We ran G0W0@r2SCAN on trigonal BaGe4O9 in P321 (start: r²SCAN) and found that its smallest direct energy gap from single-shot GW with r²SCAN orbitals and eigenvalues is 6.17 eV and its offset of the smallest direct gap above the band gap in G0W0 starting from r2SCAN is 0.01 eV.

We ran G0W0@r2SCAN on AgMgGaSe3 in C2221 (start: r²SCAN) and found that its smallest direct energy gap from single-shot GW with r²SCAN orbitals and eigenvalues is 2.34 eV and its offset of the smallest direct gap above the band gap in G0W0 starting from r2SCAN is 0.00 eV.

When GaAlSb2 in R3m (start: r²SCAN) is calculated with G0W0@r2SCAN, the smallest direct energy gap from single-shot GW with r²SCAN orbitals and eigenvalues is 1.36 eV and the offset of the smallest direct gap above the band gap in G0W0 starting from r2SCAN is 0.00 eV.

When orthorhombic TlSmF4 in Pnma is calculated with G0W0@r2SCAN (remark: 4f levels left out), the smallest direct energy gap from single-shot GW with r²SCAN orbitals and eigenvalues is 6.19 eV and the offset of the smallest direct gap above the band gap in G0W0 starting from r2SCAN is 0.00 eV.

As measured, ZnSiP2 (I-42d) has a smallest direct gap of 2.96 eV (chalcopyrite, 298 K, at Gamma). When chalcopyrite-type ZnSiP2 (start: r²SCAN) is calculated with G0W0@r2SCAN, the smallest direct energy gap from single-shot GW with r²SCAN orbitals and eigenvalues is 2.15 eV and the offset of the smallest direct gap above the band gap in G0W0 starting from r2SCAN is 0.00 eV.

We ran G0W0@r2SCAN on orthorhombic RbTaB2O6 in Pmn2_1 (start: r²SCAN) and found that its smallest direct energy gap from single-shot GW with r²SCAN orbitals and eigenvalues is 6.56 eV and its offset of the smallest direct gap above the band gap in G0W0 starting from r2SCAN is 0.35 eV.

In the lab, SiC (cubic, F-43m) shows a smallest direct gap of 6.0 eV (300 K). We ran G0W0@r2SCAN on 2H-SiC in P6_3mc (start: r²SCAN) and found that its smallest direct energy gap from single-shot GW with r²SCAN orbitals and eigenvalues is 5.40 eV and its offset of the smallest direct gap above the band gap in G0W0 starting from r2SCAN is 1.89 eV.

We ran G0W0@r2SCAN on orthorhombic LiSrSb in Pnma (start: r²SCAN) and found that its smallest direct energy gap from single-shot GW with r²SCAN orbitals and eigenvalues is 1.66 eV and its offset of the smallest direct gap above the band gap in G0W0 starting from r2SCAN is 0.00 eV.

When rhombohedral ScInF6 in R-3 (start: r²SCAN) is calculated with G0W0@r2SCAN, the smallest direct energy gap from single-shot GW with r²SCAN orbitals and eigenvalues is 10.52 eV and the offset of the smallest direct gap above the band gap in G0W0 starting from r2SCAN is 0.00 eV.

We ran G0W0@r2SCAN on Sr3TiO5 in I4/mcm (start: r²SCAN) and found that its smallest direct energy gap from single-shot GW with r²SCAN orbitals and eigenvalues is 5.58 eV and its offset of the smallest direct gap above the band gap in G0W0 starting from r2SCAN is 0.04 eV.

We ran G0W0@r2SCAN on monoclinic Ca2Hf3O8 in C2/m (start: r²SCAN) and found that its smallest direct energy gap from single-shot GW with r²SCAN orbitals and eigenvalues is 6.79 eV and its offset of the smallest direct gap above the band gap in G0W0 starting from r2SCAN is 0.15 eV.

We ran G0W0@r2SCAN on orthorhombic BiScS3 in Pnma (start: r²SCAN) and found that its smallest direct energy gap from single-shot GW with r²SCAN orbitals and eigenvalues is 2.44 eV and its offset of the smallest direct gap above the band gap in G0W0 starting from r2SCAN is 0.07 eV.

We ran G0W0@r2SCAN on tetragonal DyAgTe2 in P-42_1m (start: r²SCAN) (remark: 4f levels left out) and found that its smallest direct energy gap from single-shot GW with r²SCAN orbitals and eigenvalues is 1.71 eV and its offset of the smallest direct gap above the band gap in G0W0 starting from r2SCAN is 0.04 eV.

In the lab, GaN (P63mc) shows a band gap of 3.39 eV (2H, 300 K). When hexagonal GaN (start: r²SCAN) is calculated with G0W0@r2SCAN, the smallest direct energy gap from single-shot GW with r²SCAN orbitals and eigenvalues is 3.50 eV and the offset of the smallest direct gap above the band gap in G0W0 starting from r2SCAN is 0.00 eV.

When tetragonal Ga2GeTe in I-42d (start: r²SCAN) is calculated with G0W0@r2SCAN, the smallest direct energy gap from single-shot GW with r²SCAN orbitals and eigenvalues is 1.18 eV and the offset of the smallest direct gap above the band gap in G0W0 starting from r2SCAN is 0.00 eV.

We ran G0W0@r2SCAN on trigonal K2Pt(CN)6 in P-31m (start: r²SCAN) and found that its smallest direct energy gap from single-shot GW with r²SCAN orbitals and eigenvalues is 9.30 eV and its offset of the smallest direct gap above the band gap in G0W0 starting from r2SCAN is 0.00 eV.

We ran G0W0@r2SCAN on tetragonal zircon BiVO4 (start: r²SCAN) and found that its smallest direct energy gap from single-shot GW with r²SCAN orbitals and eigenvalues is 4.16 eV and its offset of the smallest direct gap above the band gap in G0W0 starting from r2SCAN is 0.00 eV.

As measured, Ba2LaBiO6 (C2/m) has an optical gap of 1.77 eV (monoclinic double perovskite, powder, diffuse reflectance). We ran G0W0@r2SCAN on monoclinic Ba2LaBiO6 in C2/m (start: r²SCAN) and found that its smallest direct energy gap from single-shot GW with r²SCAN orbitals and eigenvalues is 4.10 eV and its offset of the smallest direct gap above the band gap in G0W0 starting from r2SCAN is 0.20 eV.

We ran G0W0@r2SCAN on monoclinic PmS2 in P2_1/c (start: r²SCAN) (remark: 4f levels left out) and found that its smallest direct energy gap from single-shot GW with r²SCAN orbitals and eigenvalues is 2.15 eV and its offset of the smallest direct gap above the band gap in G0W0 starting from r2SCAN is 0.74 eV.

When rhombohedral SrPH in R3m (start: r²SCAN) is calculated with G0W0@r2SCAN, the smallest direct energy gap from single-shot GW with r²SCAN orbitals and eigenvalues is 3.11 eV and the offset of the smallest direct gap above the band gap in G0W0 starting from r2SCAN is 0.97 eV.

We ran G0W0@r2SCAN on tetragonal ZnGaAlS4 in I-4 (start: r²SCAN) and found that its smallest direct energy gap from single-shot GW with r²SCAN orbitals and eigenvalues is 4.62 eV and its offset of the smallest direct gap above the band gap in G0W0 starting from r2SCAN is 0.00 eV.

When NdSc3Hf4O14 in R-3m is calculated with G0W0@r2SCAN (remark: 4f levels left out), the smallest direct energy gap from single-shot GW with r²SCAN orbitals and eigenvalues is 4.61 eV and the offset of the smallest direct gap above the band gap in G0W0 starting from r2SCAN is 0.00 eV.

We ran G0W0@r2SCAN on Mg3ZnS4 in I-42m (start: r²SCAN) and found that its smallest direct energy gap from single-shot GW with r²SCAN orbitals and eigenvalues is 5.04 eV and its offset of the smallest direct gap above the band gap in G0W0 starting from r2SCAN is 0.00 eV.

In experiments on Sb2Se1.5S1.5 (alloy, Pnma), the band gap is 1.33 eV (nanostructure, optical absorption). When orthorhombic ordered Sb2Se1.5S1.5 in Pmc2_1 (start: r²SCAN) is calculated with G0W0@r2SCAN, the smallest direct energy gap from single-shot GW with r²SCAN orbitals and eigenvalues is 1.64 eV and the offset of the smallest direct gap above the band gap in G0W0 starting from r2SCAN is 0.11 eV.